First-principles data

orthorhombic P2H4S in #63 was studied in r2SCAN+D4, where its theoretical Eg^dir equals 2.01 eV.

Within a test of r2SCAN+U's magnetic order (no splitting calculated), ScWO4 in Pmc21 is found to have a mean altermagnetic spin-splitting energy calculated with the HSE06 hybrid functional of 0.000 eV.

Within r2SCAN+U, Bi2CoFeO6 in P2/c is found to have a formation energy from the elements of -1.36 eV atom⁻¹.

Within DFT-HSE06, orthorhombic thallium mercury scandium fluoride (TlHg2ScF6) in #47 is found to have a theoretical electronic band gap of 2.80 eV.

Within DFT-r2SCAN, cubic manganese cobalt ruthenium silicide (MnCoRuSi) in #216 is found to have a formation energy from the elements of -0.46 eV atom⁻¹.

Ba2PBr in P63/mmc was studied in DD-RSH-CAM with spin-orbit coupling, where its theoretical lowest direct band-to-band transition energy minus band gap in DD-RSH-CAM equals 0.00 eV.

Within DFT-PBE, Na3NbO4 in P2/c is found to have a net magnetic moment μ of 0.00 μ_B/atom.

orthorhombic terbium niobium oxide (Tb3NbO7) in #38 was studied in DFT-PBE (remark: 4f levels left out), where its theoretical electronic band gap equals 2.62 eV.

Within DFT-r2SCAN, orthorhombic thorium chromium boride (ThCr2B6) in #71 is found to have a formation energy from the elements of -0.56 eV atom⁻¹.

rhombohedral barium copper rhenium oxide (Ba2CuReO6) in #160 was studied in DFT-r2SCAN, where its formation energy from the elements equals -2.25 eV atom⁻¹.

Na2BaSi2N4 in C2 was studied in DFT-HSE06, where its net magnetic moment μ equals 0.00 μ_B/atom.

MnPdTe in P4/nmm was studied in r2SCAN+rVV10, where its bulk elastic modulus equals 82 GPa.

Within r2SCAN+rVV10, Y2Te3 in Fddd is found to have a mass density of 5.38 g/cm3, an energy relative to the most stable decomposition products of -86 meV per atom and a cohesive energy of 4.92 eV atom⁻¹.

MgS in F-43m was studied in DFT-r2SCAN, where its theoretical Eg^dir equals 4.14 eV.

orthorhombic magnesium aluminum sulfide (MgAl2S4) in #31 was studied in DFT-r2SCAN, where its theoretical electronic band gap equals 3.69 eV. As measured, MgAl2S4 (Pnma) has an optical gap of 4.33 eV (at 13 K, by optical absorption, on a single crystal).

tetragonal LiClO4 in #82 was studied in DFT-HSE06, where its theoretical electronic band gap equals 8.31 eV.

Within r2SCAN+rVV10, triclinic rubidium indium niobium selenide (RbIn2NbSe6) in #1 is found to have a V/N of 30.8 Å^3/atom.

Within DFT-PBE, Ba2CaIrO6 in Fm-3m is found to have a mass density of 6.69 g/cm3, an energy relative to the most stable decomposition products of -88 meV per atom and a cohesive energy of 5.33 eV atom⁻¹.

orthorhombic Cu2B2S3 in #63 was studied in DFT-HSE06, where its theoretical Eg^dir equals 1.94 eV.

Within DFT-r2SCAN, BaRhGe3 in I4mm is found to have a V/N of 21.2 Å^3/atom.

Within DFT-r2SCAN, γ-CuBr in F-43m is found to have a mass density of 5.27 g/cm3, an energy relative to the most stable decomposition products of 48 meV per atom and a cohesive energy of 2.94 eV atom⁻¹. When it is measured, the density is 5.169 g/cm³ (zincblende, single crystal, 300 K, X-ray density) and the cohesive energy is 2.9 eV per atom.

Within DFT-r2SCAN, cubic zirconium nickel antimonide (Zr3Ni3Sb4) in #220 is found to have a V/N of 18.8 Å^3/atom. In the lab, it shows a volume of 18.60 Å³/atom (295 K, diffraction).

Within DFT-r2SCAN, hexagonal intermetallic GdCdTl in #186 is found to have a largest site-resolved magnetic moment of 7.24 μB, a saturation magnetisation μ_0M_s of 0.00 T, a magnitude of the spin polarisation of the Fermi-level density of states of 0.0 % and an energy gain of the FM state over the most stable alternative spin configuration of -29 meV per magnetic atom.

Within r2SCAN+U, LiZnSbO3 in P-1 is found to have a net magnetic moment μ of 0.00 μ_B/atom.